Computed values

orthorhombic YFBr2 (space group Immm)
functional: HSE06+D3
mean atomic volume: 29.6 A^3/atom

tetragonal Co4FeMn5 (space group P4/mmm)
functional: PBEsol
mean atomic volume: 11.0 A^3/atom

Ba3Sr3Au4Zn4As8 (space group C2/m)
functional: PET-MAD-S 1.6+D3(BJ) (machine-learned potential)
mean atomic volume: 24.7 A^3/atom

orthorhombic Zn2IrMg (space group Fmmm)
functional: LDA
mean atomic volume: 13.7 A^3/atom

trigonal GaAgS2 (space group P3m1)
functional: optB86b-vdW
mean atomic volume: 18.8 A^3/atom
experimental value: GaAgS2 (I-42d): volume 21.15 Å³/atom (diffraction)

monoclinic GaCo4CaSrB3 (space group C2)
functional: r2SCAN
mean atomic volume: 13.7 A^3/atom

orthorhombic InCuSrSeS2 (space group Cmc21)
functional: PBEsol
mean atomic volume: 21.0 A^3/atom

TiMoW4PtAl (space group Pm)
functional: EAM (force field)
mean atomic volume: 16.8 A^3/atom

tetragonal In2CdSiAs4 (space group I-42m)
functional: HSE06
mean atomic volume: 26.1 A^3/atom

orthorhombic Ag4LiNaK2I8 (space group P222)
functional: PBEsol
mean atomic volume: 35.3 A^3/atom

cubic Al4CuZnO8 (space group F-43m)
functional: r2SCAN
mean atomic volume: 9.4 A^3/atom

tetragonal TlK2PO4 (space group I-42m)
functional: MS0
mean atomic volume: 18.0 A^3/atom